Simulation summary

Co2CuAl (P4/mmm)
functional: DFT-LDA
theoretical band gap: 0.00 eV

CuAg2Co (Pmm2), at 3 gigapascals
functional: DFT (PBE)
total magnetic moment per atom: 0.40 μ_B/atom

ordered Sc0.25In0.5Ga0.25N (P3m1)
functional: WC
hole conductivity effective mass (directional harmonic mean): 0.630 m_e

AlGa2P3 (P3m1), -1% [0001] uniaxial strain
functional: PET-OMAD-S (machine-learned potential)
energy relative to the unstrained structure: 0.924 meV atom⁻¹
axial stress under uniaxial loading (tensile positive): -1.434 GPa

tetragonal hafnium(IV) oxide, +3% [001] uniaxial strain
functional: DFT (PBEsol)
cell volume per atom: 11.0 Å3/atom
measured: unstrained HfO2 (P21/c): volume = 11.53 Å³/atom (diffraction)

ordered NiSe0.5Te0.5, isolated sheet, uniaxial strain of +2.4% parallel to the shortest primitive vector, no Poisson relaxation
functional: DFT (PBE)
remark: doubtful
work function φ: 4.90 eV

PtSnS4 (P-3m1), +2% (0001) biaxial strain, out-of-plane dimension fixed
functional: DFT-LDA
electron band mass: 0.38 m_e

ordered Sc0.75Al0.25N (P4/mmm)
functional: PBE+D3(BJ)-ATM
remark: doubtful: the gap is so narrow that the bands may be crossed or inverted
theoretical smallest valence-to-conduction band gap at the same k-point: 0.112 eV